First-principles data

| crystal | space group | experimental value | theory | enthalpy of formation [eV atom⁻¹] |
|---|---|---|---|---|
| alpha-molybdenum disilicide | I4/mmm | formation enthalpy -134 kJ/mol (298 K) | r2SCAN+rVV10 | -0.5 |
| AgZnGaSe$_3$ (silver zinc gallium selenide) | Cc | - | DFT-r2SCAN | -0.6 |
| OsIr$_3$ intermetallic | Pm$\bar{3}$m | - | DFT-r2SCAN | 0.0 |
| LaIr$_2$Ge$_2$ (lanthanum iridium germanide) | P4/nmm | - | DFT-r2SCAN | -0.9 |
| V$_3$Rh$_5$ intermetallic | Amm2 | - | DFT-r2SCAN | -0.4 |
| strontium cerate | R3c | SrCeO3 (Pnma): formation enthalpy -1687 kJ/mol (298.15 K, solution calorimetry in HCl + KI) | DFT-r2SCAN | -3.4 |
| Li$_3$Cd$_2$In$_3$ intermetallic | R3m | - | DFT-r2SCAN | -0.2 |
| SrCu$_3$Si$_2$ (strontium copper silicide) | P6/mmm | - | DFT-r2SCAN | -0.1 |